tetragonal YNi₂Si₂ (I4/mmm) by DFT-PBEsol (remark: without LO-TO splitting) → highest phonon wavenumber at q = 0 (without LO–TO splitting) 404 cm^-1
body-centered cubic Na, bcc starting configuration by DFT-PBE → mean atomic volume 37.8 Å³ per atom; vs experiment: volume 37.98 Å³/atom (78 K, diffraction)
trigonal SrMg₂Sb₂ (P-3m1), -1% biaxial strain parallel to (0001) by DFT-r2SCAN → mean atomic volume 30.0 Å³ per atom; vs experiment: unstrained SrMg2Sb2 (P-3m1): volume 29.96 Å³/atom (diffraction)
3R-AgInO₂, +0.5% biaxial strain parallel to (0001) by SCAN → mean atomic volume 14.8 Å³ per atom; vs experiment: unstrained AgInO2 (R-3m): volume 14.63 Å³/atom (diffraction)
tetragonal TaMo₃ (P4/mmm) by DFT-PBE (remark: doubtful) → average DOS within approximately ±0.2 eV of the Fermi level 0.524 states/eV per atom
rock-salt KF by PET-MAD-S 1.6 (machine-learned potential) → mean atomic volume 18.8 Å³ per atom; vs experiment: volume 19.11 Å³/atom (diffraction)
tetragonal Al₂NbRu₃ (P4/mmm) by PET-OMAD-S (machine-learned potential) → mean atomic volume 14.0 Å³ per atom
rock-salt PbSe (Fm-3m) by DFT-PBEsol → mean atomic volume 28.4 Å³ per atom; vs experiment: volume 28.71 Å³/atom (diffraction)